DFT results

Crystal & Symmetry & System & Theory & Remark & Result & experimental value \\
\hline
SmNaP$_2$S$_6$ & P2$_1$/c, #14 & - & PBE0 & - & volume 22.6 Å³/atom & volume = 21.80 Å³/atom (diffraction) \\
RbClO$_3$ & R3m, #160 & - & r2SCAN+rVV10 & the highest of several in any direction & LO phonon at Γ 1021 cm⁻¹ & - \\
zinc blende CdSe & F$\bar{4}$3m, #216 & - & DFT (LDA) & - & calculated band gap 0.41 eV & band gap = 1.7 eV (sphalerite, 300 K, direct) \\
FeSO$_4$ & Pnma, #62 & - & r2SCAN+rVV10 & - & calculated least direct gap 1.08 eV & - \\
In$_2$BaO$_4$ & P2$_1$/c, #14 & - & BEEF-vdW & - & lattice constant a 10.588 Å; lattice constant b 5.941 Å; lattice constant c 14.712 Å; cell angle β 110.02 degrees & - \\
TbPO4 & I41/amd & - & HSEsol & - & energy of formation -3.29 eV/atom & formation enthalpy = -1969 kJ/mol, or -3.401 eV/atom (powder, 298.15 K, oxide-melt solution calorimetry) \\
La$_2$O$_2$Te & I4/mmm, #139 & - & rVV10 & - & calculated band gap 1.97 eV & - \\
ferrite (Fe) & - & - & BLYP & - & longitudinal speed of sound 5.71 km/s; transverse speed of sound 2.87 km/s; Debye temperature 419 K & longitudinal speed of sound = 5950 m/s (298 K, electrolytic iron), transverse speed of sound = 3.11 km/s (polycrystal, 300 K), Debye temperature = 453 K (calorimetric, fit to whole heat capacity curve) \\
Ba3InS4Cl & I4/mcm & - & revPBE & - & lattice constant a 8.569 Å; lattice constant c 14.669 Å & a = 8.361, c = 14.381 Å (296 K, diffraction) \\
Ni31Si12 & P321 & - & r2SCAN+rVV10 & - & energy of formation -0.48 eV/atom & formation enthalpy = -1850 kJ/mol \\
chalcopyrite FeCuS$_2$ & - & - & HSE06+D3 & D3 may have made this false & calculated least direct gap 1.71 eV & FeCuS2 (I-42d): smallest direct gap = 0.76 eV (film, spectroscopic ellipsometry) \\
ReB4 & P63/mmc & - & revTPSS & - & lattice constant a 2.908 Å; lattice constant c 10.800 Å & a = 2.93, c = 10.815 Å (hexagonal, puckered boron layers linked by B2 dumbbells, 300 K, synchrotron powder XRD) \\
BiTaO4 & Pnna & - & PBE+D3 & - & energy of formation -2.26 eV/atom & - \\
rock-salt MgS & Fm-3m & on the r2SCAN+D4 structure & DFT-r2SCAN & - & electronic permittivity 4.90 & electronic permittivity = 5.11 (rock-salt) \\
Ni$_3$TeO$_6$ & R3, #146 & - & PBE0 & in its own antiferromagnetic order & net moment 0.00 μB/atom & - \\
NH$_4$Cl phase III & - & - & DFT-r2SCAN & - & isotropic shear modulus 14.3 GPa; isotropic Young's modulus 36.2 GPa; isotropic Poisson's ratio 0.271; elastic constant C11 47.4 GPa; elastic constant C12 15.8 GPa; elastic constant C13 15.8 GPa & - \\
inverse spinel Fe$_2$NiO$_4$ & Imma, #74 & - & DFT-r2SCAN & - & energy of formation -1.58 eV/atom & Fe2NiO4 (Fd-3m): formation enthalpy = -1081.1 kJ/mol \\
Th$_3$N$_4$ & R$\bar{3}$m, #166 & - & HSEsol & - & calculated least direct gap 2.74 eV & - \\
scheelite-type MoSrO$_4$ & I4$_1$/a, #88 & - & B3LYP & - & calculated least direct gap 5.62 eV & - \\
scheelite-type WPbO$_4$ & I4$_1$/a, #88 & - & SCAN & - & volume 14.9 Å³/atom & volume = 14.87 Å³/atom (1 K, diffraction) \\
defect chalcopyrite ZnGa2S4 & I-4 & - & AM05 & - & volume 20.8 Å³/atom & - \\
euclase (BeAlSiO$_5$H) & - & - & r2SCANh & - & lattice constant a 4.621 Å; lattice constant b 14.297 Å; lattice constant c 4.767 Å; cell angle β 100.26 degrees & c = 4.633 Å (euclase, monoclinic, single crystal, 300 K, P21/a setting, single-crystal XRD, on the paper's own axes) \\
VNaSi$_2$O$_6$ pyroxene & - & - & r2SCAN0 & - & spin moment of V 1.53 μB & - \\
Sc$_2$CdS$_4$ thiospinel & - & - & RPBE & - & lattice constant a 10.942 Å & a = 10.733 Å (spinel) \\
almandine (Al$_2$Fe$_3$Si$_3$O$_{12}$) & - & - & revPBE & - & net moment 0.20 μB/atom & - \\
rock-salt KBr & Fm-3m & on the r2SCAN+rVV10 structure & LC-ωPBE & - & calculated band gap 10.81 eV & band gap = 7.4 eV \\
Pt$_3$Li$_2$B & P4$_3$32, #212 & - & PBE0 & - & lattice constant a 6.781 Å & a = 6.755 Å \\
rock salt NaBr & - & - & r2SCAN-L & without LO-TO splitting & top optical phonon 140 cm-1 & NaBr (Fm-3m): highest zone-centre phonon = 135 cm⁻¹ (film, far-infrared transmission) \\
fluorite TbO2 & Fm-3m & 4f electrons in the valence & BLYP & - & lattice constant a 5.384 Å & a = 5.22 Å (fluorite type) \\
foordite Nb$_2$SnO$_6$ & - & structure from r2SCAN relaxation & G0W0@r2SCAN, plus r2SCAN's shift by spin-orbit coupling & - & calculated least direct gap 3.19 eV & - \\
KBO$_2$ & R$\bar{3}$c, #167 & - & BEEF-vdW & - & volume 15.2 Å³/atom & volume = 14.37 Å³/atom (diffraction) \\
L21 AlTiCo$_2$ & - & - & PET-OMATPES (a learned potential that was trained on r2SCAN), at its own relaxed structure and not DFT's & - & volume 12.2 Å³/atom & - \\